Calculated properties

Crystal, Space group, System, Method, Remark, Result, measured
monoclinic C2MgN2Se2, No. 14, at 3 GPa, r2SCAN+D3(BJ), -, mean electron effective mass 1.11 m_e, -
CsCl-type CsBr, No. 221, -0.8% biaxial strain in the (110) plane, PBEsol, -, "energy relative to the unstrained cell 0.525 meV/atom; mean in-plane stress, positive in tension -0.265 GPa", -
Sn2BiSbSe2S3, Cm, -, PBEsol, -, calculated band gap 0.00 eV, -
Ca2TiSnPN3, Pm, +2.4% biaxial strain in the (001) plane, HSEsol, -, calculated smallest direct gap 0.923 eV, -
tetragonal YSF, No. 129, on the lattice of NdSF, r²SCAN, -, median energy of the optical transitions 6.173 eV, -
Sn3S5Te, P3m1, -, r2SCAN+D3(BJ), -, density 4.867 g/cm³; mean distance to the nearest neighbour 2.621 Å; lattice constant a 3.724 Å; lattice constant c 18.29 Å; mean distance from the Sn site to its first shell of neighbours 2.589 Å, -
CdZn2Se2Te, P3m1, -, HSE06, -, density 5.428 g/cm³; mean distance to the nearest neighbour 2.554 Å; lattice constant a 4.227 Å; lattice constant c 20.90 Å; mean distance from the Cd site to its 4 nearest neighbours 2.679 Å, -
tetragonal Li4ZrS4, No. 121, -, PBEsol, -, hole mass (harmonic mean over directions) 1.522 m_e; median energy of the optical transitions 5.724 eV, -
Ta5Cr4, I4/mmm, -, PET-OMat-S (machine-learned potential), -, lowest optical phonon at the zone centre (negative if imaginary) 86.47 cm⁻¹, -
hexagonal Cu5Si, No. 189, -, r²SCAN, -, density of states within about 0.2 eV of the Fermi level 0.300 states/eV per atom, -
orthorhombic Sc3SbIn2F14, No. 44, at 15 GPa, HSE06, -, calculated smallest direct gap 4.511 eV, -
Hf2ZrV3N6, P-62m, -, LDA, -, calculated band gap 0.00 eV, -
monoclinic Mg2Ti3O8, No. 12, -, SevenNet-l3i5 (machine-learned potential), -, bulk modulus 139 GPa, -
orthorhombic Re13Fe3, No. 38, -, r²SCAN, -, net magnetic moment 0.33 μB/atom, -
monoclinic GeBi4S7, No. 8, -, r2SCAN+rVV10, -, mean electron effective mass 0.22 m_e, -
tetragonal Ti3PtAu2, No. 123, on the lattice of Sc3PtAu2, r²SCAN, -, density of states within about 0.2 eV of the Fermi level 1.679 states/eV per atom, -
hexagonal NbC, No. 187, +0.8% uniaxial strain along [0001], r²SCAN, -, volume 11.6 Å³/atom, unstrained NbC (Fm-3m): volume 11.16 Å³/atom (diffraction)
orthorhombic NiCu3, No. 25, -, r²SCAN, -, density of states within about 0.2 eV of the Fermi level 0.538 states/eV per atom; mean Fermi velocity 4.718 10⁵ m/s, -
tetragonal MgAg2ZrSe4, No. 82, -, PET-OMat-S (machine-learned potential), -, shear modulus (Hill average) 10.15 GPa; Young's modulus (Hill average) 28.33 GPa; elastic constant C11 53.83 GPa; elastic constant C12 40.10 GPa; elastic constant C13 40.87 GPa; elastic constant C33 54.98 GPa, -
MgSc2Se4, I-4, -, PBEsol, without LO-TO splitting, highest zone-center phonon frequency 296 cm-1, -
tetragonal CdHgSe2, No. 115, -, PBEsol, -, lattice constant a 4.330 Å; lattice constant c 12.22 Å; density 6.827 g/cm³; mean distance to the nearest neighbour 2.647 Å, -
tetragonal CsLaGe2O6, No. 123, -, PET-OMAD-S (machine-learned potential), -, volume 12.0 Å³/atom, -
cubic ZnPo, No. 225, -, PET-MAD-S 1.6 (machine-learned potential), -, shear modulus (Hill average) 35.09 GPa; Young's modulus (Hill average) 86.39 GPa; energy relative to the zinc blende structure 238.7 meV/atom; Poisson's ratio (Hill average) 0.231; longitudinal speed of sound in a polycrystal 3.358 km/s; transverse speed of sound in a polycrystal 1.986 km/s, -
rhombohedral KBiSeTe, No. 160, -, r²SCAN, -, volume 33.8 Å³/atom, -
NbMo2Si3C6, P3m1, -, N12-SX, -, calculated band gap 0.00 eV, -
triclinic Ba8Sn3GeP8, No. 1, -, PET-OMat-S (machine-learned potential), -, formation energy -0.81 eV/atom, -
tetragonal YPd2Sn2, No. 139, -, HSE12, -, density of states within about 0.2 eV of the Fermi level 0.365 states/eV per atom, -
trigonal Sn9Si7, No. 156, -, LAK, -, calculated band gap 0.00 eV, -
monoclinic YIrIn, No. 12, -, PBEsol, -, lowest optical phonon at the zone centre (negative if imaginary) 67.90 cm⁻¹, -
tetragonal TiCo5Pt4, No. 123, on the lattice of TiCo5Al4, PBEsol, -, mean distance to the nearest neighbour 2.449 Å; mean distance from the Pt site to its 14 nearest neighbours 2.647 Å, -
paraelectric BaAl2O4, -, -1.2% uniaxial strain along [0001], r²SCAN, doubtful, hole mass (harmonic mean over directions) 2.880 m_e, -
VRh2Ga, I4/mmm, -, PBEsol, -, net magnetic moment 0.06 μB/atom, -